- monoclinic Sn2Ni2Sr2N (C2/m, no. 12), (010)-oriented surface, 10.4 Å film: HSE06 hybrid DFT work function 3.69 eV
- tetragonal ZrRb2ClBr5 (I4mm, no. 107), neutral Cl vacancy (VCl), 36-atom cell: DFT (PBEsol) net spin moment of the cell 1 μB, largest spin moment on one atom 0.198 μB
- tetragonal ZnPd4Sc5 (P4/mmm, no. 123), (110)-oriented surface, 9.2 Å film: PET-OMat-S (machine-learned potential) surface energy 1.12 J/m²
- Cs2Rb2HgBi2 (R-3m), (11-20) surface, 12.7 Å film: r2SCAN meta-GGA electron affinity 2.00 eV
- orthorhombic NbTaV2O8 (Cmm2, no. 35), neutral Nb-on-vanadium antisite (Nb_{V}) (site 2 of 2), 24-atom cell: WC density of states within about 0.4 eV of the Fermi level 0.398 states/eV per atom, spin polarisation near the Fermi level 58.21 %, net spin moment of the cell 7.916 μB, largest spin moment on one atom 1.650 μB
- monoclinic ZrMgLi2Se4 (P2/m, no. 10): TM hole mass (harmonic mean over directions) 0.435 m_e
- triclinic AlIn2P2As (P1, no. 1): HSE06 hybrid DFT density 4.435 g/cm³, mean distance to the nearest neighbour 2.448 Å, mean distance from Al to its 4 nearest neighbours 2.411 Å
- trigonal Y3PTe2 (P-3m1, no. 164), (10-10)-oriented surface, 7.1 Å film: PET-OMat-S (machine-learned potential) surface energy 0.88 J/m²
- rhombohedral RhSrF6 (R-3m, no. 166), (11-20)-oriented surface, 7.2 Å film: HSE06 hybrid DFT largest spin moment on one atom 0.667 μB
- Pd2CuSn4 (R-3m), (0001) surface, 9.0 Å film: r2SCAN meta-GGA calculated band gap 0.00 eV
- hexagonal Ga3PtNb2 (P63/mmc, no. 194), (10-10)-oriented surface, 8.9 Å film: HSE06 hybrid DFT calculated band gap 0.00 eV
- fcc Fe (Fm-3m, no. 225), substitutional Co impurity (CoFe), 12.5% Co: HISS (remark: doubtful: the run may have ended in a false, metastable or unconverged electronic or spin state) density of states within about 0.4 eV of the Fermi level 0.466 states/eV per atom, spin polarisation near the Fermi level -53.02 %, net spin moment of the cell 23.34 μB, largest spin moment on one atom 3.223 μB
- trigonal SnNiY (P31m, no. 157), neutral Ni vacancy (VNi) (next to 6 Sn and 3 Y), 27-atom cell, from the pure elements: r²SCAN+rVV10 formation energy 1.37 eV
- tetragonal AlAu (P4/nmm, no. 129), (001)-oriented surface, 15.8 Å film: PET-MAD-S 1.6 (machine-learned potential) surface energy 0.71 J/m²
- hexagonal V2Ti (P63/mmc, no. 194): DFT-LDA (remark: doubtful: it includes the strain energy of another functional's geometry) formation energy 0.08 eV per atom
- cubic Fe2CrV (F-43m, no. 216), Fe-site Ru (Ru_{Fe}) (next to 4 Cr and 4 Fe), 25% Ru: PBEsol+DMFT largest lasting moment of a d shell in the paramagnet 1.676 μB, largest instantaneous moment of a d shell 2.280 μB
- monoclinic GeSi8C (Cm, no. 8), Si-site Sn (SnSi) (site 5 of 8), 6.25% Sn: HISS+SOC (remark: doubtful: the cell isn't fully relaxed) calculated widest gap near the Fermi level 0.580 eV, calculated gap between filled and empty levels 0.580 eV
- LaAgGa2Al (I-4m2): HSE06 hybrid DFT calculated band gap 0.00 eV
- monoclinic GaIn5P3As3 (Pm, no. 6), neutral Ga-on-In antisite (GaIn) (site 5 of 5), 24-atom cell, from the pure elements: PET-MAD-S 1.6 (machine-learned potential) formation energy 0.03 eV
- Mo2SeTe3 (Cm): DFT-LDA hole mass (harmonic mean over directions) 1.439 m_e
- fergusonite NbLuO4: WC calculated widest gap near the Fermi level 3.531 eV, calculated gap between filled and empty levels 3.531 eV
- monoclinic Ag6Pt5 (C2/m, no. 12): r2SCAN meta-GGA density of states within about 0.4 eV of the Fermi level 0.469 states/eV per atom
- tetragonal Al5Ni4Ru (P4/m, no. 83), (101)-oriented surface, 10.7 Å film: DFT (PBEsol) work function 4.56 eV
- monoclinic Sr6Si2SO (C2/m, no. 12): r2SCAN meta-GGA formation energy -1.29 eV per atom
- monoclinic Al7Cu2Sc3 (C2/m, no. 12), Al-site Sn (SnAl) (6-fold site), 1 in 21: DFT-LDA (remark: doubtful: it includes the strain energy of another functional's geometry) substitution energy 0.66 eV
- trigonal Ga2Ir2LaSr (P-3m1, no. 164), (11-20)-oriented surface, 8.6 Å film: r2SCAN meta-GGA mean distance to the nearest neighbour 2.636 Å, distance between the film's outermost nuclei 6.400 Å, shortest distance between two atoms 2.460 Å
- MgSb2F8, neutral Sb vacancy (VSb) in a sheet, 33-atom cell: N12 work function 7.51 eV
- tetragonal In3Ru (P42/mnm, no. 136): r2SCAN meta-GGA lattice constant a 7.022 Å, lattice constant c 7.298 Å, density 8.224 g/cm³, mean distance to the nearest neighbour 2.669 Å, shortest distance between two atoms 2.652 Å [measured: a = 7.003, c = 7.247 Å (diffraction)]
- rhombohedral Ti2CGe (R-3m, no. 166), neutral C vacancy (VC), 28-atom cell: r2SCAN meta-GGA mean outward shift of the defect site's first shell of neighbours 0.082 Å, largest shift of a host atom 0.083 Å
- tetragonal FeRu2Nb (P4/mmm, no. 123), (110)-oriented surface, 11.0 Å film: DFT (PBEsol) calculated band gap 0.00 eV
- cubic GaCo2Cr (Fm-3m, no. 225), Ga-site Zn (ZnGa), 1 in 8: r2SCAN meta-GGA spin polarisation near the Fermi level 50.81 %, net spin moment of the cell 24.21 μB, largest spin moment on one atom 1.651 μB
- orthorhombic Ba3Sb2O (Pbam, no. 55), Sb-site Si (SiSb) (site 1 of 2), 1 in 16: HISS net spin moment of the cell 1 μB, largest spin moment on one atom 0.292 μB